* Li₃NdBi₂ (P-3m1, #164): PBEsol, quasi-harmonic to first order PBEsol coefficient of linear thermal expansion (CLTE) at 300 K, averaged over the three axes 21.1 ppm/°C, thermodynamic Gruneisen parameter γ_th from PBEsol at T = 300 K 1.51
* LuTiNbO₆ (R3, #146): DFT-r2SCAN atomic volume 13.2 Å³/atom
* ordered Hf₀.₂₅Zr₀.₅Ti₀.₂₅ (P-6m2, #187): PET-OMAD, quasi-harmonic to first order (on a structure that the potential relaxed and DFT didn't) direction-averaged linear CTE at 300 K (MLIP) 6.5 ppm/°C, mean α_L (ML potential, 300–1000 K) 6.7 ppm/°C, mean Grüneisen constant at 300 K using a machine-learned force field 0.95, a-axis CTE at 300 K (MLIP) 8.7 ppm/°C, MLIP-predicted axial thermal expansion coefficient α_b at 300 K 8.7 ppm/°C, MLIP-predicted c-axis CTE at 300 K 2.0 ppm/°C
* BiBr (P6₃/mmc, #194): HSE06 with spin-orbit coupling SOC-included electronic gap at the HSE06 level 0.91 eV
* Sr₂Rh₃Ir₂B₄ (Fmmm, #69): anisotropic Eliashberg theory in r2SCAN Tc within anisotropic Migdal-Eliashberg theory at the r2SCAN level 13.4 K
* PaAs (Fm-3m): r2SCAN, from the Fermi surface average plasma frequency ω_p 2.44 eV
* Eu₃MgSi₂O₈ (P-3, #147): DFT-r2SCAN computed minimum direct band gap 0.75 eV
* Ti2CSb (P63/mmc): DFT-r2SCAN net magnetic moment μ 0.00 Bohr magnetons per atom
* CaNb2O6 (P-3): DFT-HSE06 optical permittivity ε_opt 3.87, lowest Γ-point optical vibrational wavenumber 131 cm⁻¹, highest zone-centre phonon wavenumber with the longitudinal-optical (LO) correction 821 cm⁻¹, birefringence in the static limit 2.17, lowest polar phonon frequency 178 cm⁻¹
* HfNb₃GaC₃ (R3m, #160): DFT-r2SCAN enthalpy of formation -0.71 eV atom⁻¹
* PbGeF6 (R-3m): DFT-r2SCAN enthalpy of formation -2.68 eV atom⁻¹
* Ba2PbTeO6 (C2/m): a calculation of effective masses (r2SCAN on HSE06's structure, without spin-orbit coupling) splitting between the spin-up and spin-down valence band maxima 0.00 eV
* MgTiCl₆ (R-3, #148): G0W0@r2SCAN one-shot GW gap E_g to which the spectrum is adjusted 3.78 eV, computed G0W0 band gap 3.78 eV
* PbICl (Pnma), temperature: 300, bands: hse06, carriers: holes, doping: 19: strained cells' stresses (r2SCAN+rVV10) longitudinal elastic constant c_l (input to AMSET) 40 GPa
* Mg₃Pd₃GeSb₂ (Imm2, #44): DFT-PBEsol enthalpy of formation -0.56 eV atom⁻¹
* ordered In₀.₅Ga₀.₂₅Al₀.₂₅P (I-42m, #121): r2SCAN's harmonic phonons, and in part a learned potential's expansion of a structure that it relaxed and DFT didn't ΔE_g(ZPR) with r²SCAN phonons -97 meV, E_g(300 K) − E_g(static) with r2SCAN phonons -180 meV, slope of E_g(T) near 300 K with phonons from r2SCAN -0.442 meV/K
* Y₂Os₃Be (R-3m, #166), wavelength: 450, thickness: 10: DFT-PBEsol minimum principal-axis plasma energy ħω_p,min 3.43 eV, reflectance at 450 nm 56 %, localised surface plasmon Q factor (−ε_1/ε_2) for 450 nm light 0.21, CIELAB L* 82, CIELAB red–green component 2, CIE 1976 colour parameter b* 4
* Pb₂MgWO₆ (R3, #146): DFT-r2SCAN atomic volume 12.8 Å³/atom; vs expt.: Pb2MgWO6 (Pnma): volume = 12.90 Å³/atom (diffraction)
* Sr₂Pd₂H (P4/mmm, #123): DFT-PBEsol density 6.50 g/cm³, density of states at the Fermi energy 0.29 per eV per atom
* LiPd3Al6 (P-3m1): DFT-r2SCAN enthalpy of formation -0.65 eV atom⁻¹
* Zr2CBi2 (P-3m1): r2SCAN+rVV10 computed VBM–CBM gap 0.00 eV
* LiMgVO4 (Cmcm): DFT-r2SCAN optical permittivity ε_opt 3.26, lowest Γ-point optical vibrational wavenumber 9 cm⁻¹, highest zone-centre phonon wavenumber with the longitudinal-optical (LO) correction 966 cm⁻¹, lowest polar phonon frequency 121 cm⁻¹, birefringence in the static limit 1.86
* ordered GeAs₀.₅P₁.₅ (Pnma, #62), temperature: 300, bands: hse06, carriers: holes, doping: 19: strained cells' stresses (r2SCAN+rVV10) longitudinal elastic constant c_l (input to AMSET) 57 GPa
* Hg₃SiS₂F₆ (P-3m1, #164): r2SCAN+rVV10 computed Kane energy at the minimum direct band gap 0.00 eV